Ni4BiB3O10 (Cm); PBE+U; cell length a: 7.663 Å; lattice constant b: 15.66 Å; unit-cell edge length c: 3.230 Å; lattice angle β of the conventional cell: 101.1 degrees
Sn<sub>8</sub>Ni<sub>3</sub>Co (P4/mmm, no. 123); LDA; mass per unit volume: 8.605 g/cm^3; average nearest-neighbor distance: 2.639 Å; cell length a: 4.316 Å; unit-cell edge length c: 12.28 Å; mean first-shell distance at the Sn site: 2.821 Å
Sn4S7Se (P3m1); PBE+D3(BJ); computed direct gap E<sub>g</sub>,dir: 1.208 eV
SnMg<sub>2</sub>SiP<sub>4</sub> (I-4, no. 82); SevenNet-0 (machine-learned potential); C<sub>44</sub>: 30.79 GPa
PbRu<sub>4</sub>Si<sub>3</sub> (R3, no. 146); r²SCAN; atomic volume: 14.6 Å³/atom
TiTaGe<sub>2</sub> (Immm, no. 71); MACE-MPA-0 (machine-learned potential); arithmetic mean of the Voigt and Reuss shear moduli: 62.74 GPa; Hill-averaged Young's modulus: 168.0 GPa; highest phonon frequency at q = 0 for the cell used in the calculation: 256.9 cm^-1; VRH Poisson's ratio: 0.339; aggregate compressional wave velocity V<sub>P</sub>: 5.232 km/s; transverse sound velocity v<sub>t</sub> of the polycrystalline aggregate: 2.583 km/s
1T-SnSe<sub>2</sub> (P-3m1, no. 164), ε_[1-100] = -2%, uniaxial; PBE+D3; ΔE vs. the undeformed cell: 3.101 meV per atom; σ<sub>uniaxial</sub> (tensile > 0): -1.819 GPa
CrNbN2 (R-3m); r²SCAN; DOS within ~0.2 eV of E<sub>F</sub>: 0.479 states/eV per atom; ⟨v<sub>F</sub>⟩: 4.509 10⁵ m/s; DOS spin polarization near E<sub>F</sub>: 31.96 %; highest spin magnetic moment among all atomic sites: 2.139 μB
HfNbC2 (P-6m2); WC; DOS within ~0.2 eV of E<sub>F</sub>: 0.708 states/eV per atom; ⟨v<sub>F</sub>⟩: 2.973 10⁵ m/s
Cu2InAlO4 (P-3m1); SevenNet-0+D3(BJ) (machine-learned potential); compression modulus: 143 GPa
MoW<sub>2</sub>N<sub>3</sub> (Imm2, no. 44), Imm2 ordering, 50% unlike pairs; LDA (remark: doubtful: it includes the strain energy of another functional's geometry); formation energy per atom: -0.83 eV per atom
LaSe (Fm-3m, no. 225), at the lattice parameters of LaS; PBE; average nearest-neighbor distance: 2.939 Å; average distance from the Se site to its 6 nearest neighbors: 2.939 Å
Cd<sub>3</sub>Mg<sub>3</sub>SeTe<sub>5</sub> (P3m1, no. 156), +1.5% [11-20]/[1-100] shear strain; HSE06@PBE; computed direct gap E<sub>g</sub>,dir: 1.810 eV
NbVO<sub>4</sub> (I-4m2, no. 119), ferromagnetic order; r²SCAN; formation energy per atom: -2.69 eV per atom
α-cristobalite GeO<sub>2</sub>; HSE06@PBE; computed direct gap E<sub>g</sub>,dir: 5.094 eV [measured: GeO2 (rutile, P42/mnm): band gap = 4.68 eV]
TiSi<sub>2</sub> (Fm-3m, no. 225); PBE (remark: doubtful: the cell is unstable against strain in DFT); C<sub>11</sub>: 1.83 GPa; C<sub>12</sub>: 121.8 GPa; C<sub>44</sub>: -34.98 GPa
TaFeP<sub>2</sub>Cl<sub>2</sub> (P-6m2, no. 187); PBE; net spin moment: 0.09 μ_B/atom
Zn<sub>3</sub>Hg<sub>2</sub>CdSe<sub>6</sub> (Cm, no. 8); PBE+D3(BJ) (remark: doubtful: it includes the strain energy of another functional's geometry); formation energy per atom: -0.46 eV per atom
SnSi<sub>2</sub>O<sub>6</sub> (C2, no. 5), at the lattice parameters of GeSi<sub>2</sub>O<sub>6</sub>; HSE06@PBE; computed electronic band gap: 5.28 eV
Ti<sub>3</sub>Zr<sub>2</sub>HfN<sub>6</sub> (Cm, no. 8), +3% equibiaxial strain in (001); r²SCAN; maximum first-shell bond length around nitrogen: 2.330 Å; out-of-plane strain ε<sub>⊥</sub> for the (001) orientation: -1.534 %
AlYSc<sub>2</sub>O<sub>6</sub> (P-6m2, no. 187); LDA; computed electronic band gap: 3.28 eV
Cd3ZnTe4 (P-43m); PBE; mass per unit volume: 5.482 g/cm^3; average nearest-neighbor distance: 2.764 Å; cell length a: 6.515 Å; average distance from the Te site to its 4 nearest neighbors: 2.823 Å
Sr2HfZrO6 (P4/mmm); PBEsol (remark: doubtful); directionally averaged hole effective mass (harmonic mean): 1.225 m_0
akimotoite (MgSiO<sub>3</sub>); rigid-ion Morse (force field); C<sub>44</sub>: 64.22 GPa; VRH Poisson's ratio: 0.322; aggregate compressional wave velocity V<sub>P</sub>: 9.003 km/s; transverse sound velocity v<sub>t</sub> of the polycrystalline aggregate: 4.617 km/s; θ<sub>D</sub>^el: 733.3 K [measured: C44 = 106 GPa (ilmenite structure, 298 K), Poisson's ratio = 0.24 (akimotoite), longitudinal speed of sound = 10.1 km/s (ilmenite, 298 K, isotropic average from elastic moduli), transverse speed of sound = 5.84 km/s (Brillouin scattering), Debye temperature = 943 K (ilmenite, from elastic constants, from room-temperature mean sound velocity)]